DFT results

With DFT-r2SCAN, we obtain for orthorhombic BaSi2 (Pnma) (-3% uniaxial strain along [010], other dimensions held) a mean NN distance of 2.711 Å, a d_min(Ba–first shell) of 3.371 Å and a longest Ba bond length in the first coordination shell of 3.908 Å. Calculations on AsCaCdSbSr (Cmc21) with SevenNet-0+D3(BJ) (machine-learned potential) yield a formation enthalpy of -0.92 eV/atom. With DFT-r2SCAN, we obtain for Ga2HgLaPd (I-4m2) a lowest optical phonon frequency at Γ (imaginary shown as negative) of 38.72 cm^-1. With r²SCAN+D3(BJ), we obtain for GaAlSeS (P3m1) a maximum zone-centre vibrational frequency of the computational cell of 437.9 cm^-1. Calculations on As2Ba2O8Sr (R-3m) with DFT-r2SCAN yield a lowest optical phonon frequency at Γ (imaginary shown as negative) of -37.72 cm^-1, an average electronic part of the relative permittivity of 3.249, a long-wavelength refractive index n∞ averaged over polarisation directions of 1.802 and a birefringence n∥ − n⊥ relative to the optic axis of 0.026. With r²SCAN+D3(BJ), we obtain for Hf2PTe2 (C2/m) a lattice parameter a of 6.573 Å, a lattice parameter b of 3.798 Å, a unit-cell edge length c of 10.11 Å, a volumetric mass density of 8.671 g cm⁻³, a mean NN distance of 2.714 Å and an average distance from P to its 6 nearest neighbors of 2.612 Å. Calculations on In2O4Sr (Pnma) (-1.6% (001) biaxial strain) with DFT-r2SCAN yield a static dielectric constant κ of 12.4. When unstrained In2O4Sr (Pnma) is measured, the static permittivity is 12.3 (polycrystal, 96.5% dense, microwave dielectric measurement). Calculations on AsGaHNa (P3m1) with DFT-PBEsol yield a formation enthalpy of -0.32 eV/atom.